Computed values

Within r2SCAN meta-GGA, Sc6P3As2Sb (P-1) is found to have an a-axis lattice constant of 3.849 Å, a unit-cell parameter b of 7.760 Å and a unit-cell edge length c of 8.648 Å.
NbW6Mo5 (Immm, orthorhombic) was studied in r2SCAN meta-GGA, where its a-axis lattice constant equals 4.478 Å, its unit-cell parameter b equals 6.341 Å and its unit-cell edge length c equals 13.47 Å.
RbMg4Bi3 (P4/mmm, tetragonal) was studied in r2SCAN meta-GGA, where its a-axis lattice constant equals 4.797 Å and its unit-cell edge length c equals 11.45 Å.
Within r2SCAN meta-GGA, a silver substitutional on mercury (AgHg) in MgHg3Te4 (P-43m, cubic) (1 in 12) is found to have an a-axis lattice constant of 6.525 Å, an average bond length at the dopant site (4 nearest neighbors) of 2.770 Å and a lattice volume change on a per-atom basis of -0.881 %.
A substitutional bismuth impurity (BiGe) in hexagonal-diamond Ge (1 in 48) was studied in r2SCAN meta-GGA, where its a-axis lattice constant equals 4.029 Å, its unit-cell edge length c equals 6.628 Å, its average bond length at the dopant site (4 nearest neighbors) equals 2.720 Å and its lattice volume change on a per-atom basis equals 2.268 %.
Within GGA-PBEsol, FeRh5Pt4 (P4/mmm) (remark: not the ground state) is found to have an a-axis lattice constant of 2.705 Å and a unit-cell edge length c of 18.97 Å.
Within r2SCAN meta-GGA, an ultrathin sheet of HfPbS2Te2 is found to have an a-axis lattice constant of 3.954 Å, a unit-cell parameter b of 6.813 Å, a nearest-neighbor distance averaged over all atoms of 2.673 Å, a z_max − z_min of the atomic positions of 3.757 Å and a mean interatomic distance between lead and its 4 nearest neighbouring atoms of 2.812 Å.
Within r2SCAN meta-GGA, Ba3Ti2O6 (I4/mmm, tetragonal) is found to have an a-axis lattice constant of 3.988 Å and a unit-cell edge length c of 21.73 Å.
Within r2SCAN meta-GGA, Hf6In2N (P-3m1, trigonal) is found to have an a-axis lattice constant of 6.286 Å, a unit-cell edge length c of 5.130 Å, a theoretical density of 12.43 g/cc, a nearest-neighbor distance averaged over all atoms of 2.437 Å and a minimum distance between any two atoms of 2.237 Å.
A palladium substitutional on ruthenium (PdRu) in Ca2Ru2O7 (I41/amd, tetragonal) (1 in 8) was studied in r2SCAN meta-GGA, where its a-axis lattice constant equals 7.190 Å, its unit-cell edge length c equals 10.17 Å, its average bond length at the dopant site (6 nearest neighbors) equals 2.012 Å and its lattice volume change on a per-atom basis equals 0.161 %.
Within GGA-PBEsol, In2Al2N3P (Pm, monoclinic) (under -2.4% of biaxial strain in the (001) plane (on the ordered crystal's own axes)) is found to have an a-axis lattice constant of 5.666 Å, a unit-cell parameter b of 3.344 Å and a unit-cell edge length c of 6.144 Å.
Within HSE06 hybrid DFT, NaC2O2 (P21/c, monoclinic) is found to have an a-axis lattice constant of 3.519 Å, a unit-cell parameter b of 6.868 Å, a unit-cell edge length c of 10.41 Å and a ∠(a, c) of the conventional cell of 92.28 degrees. Experiment gives NaC2O2 (P21/c) a = 3.493, b = 6.815, c = 10.352 Å (295 K, X-ray powder diffraction, on the paper's own axes).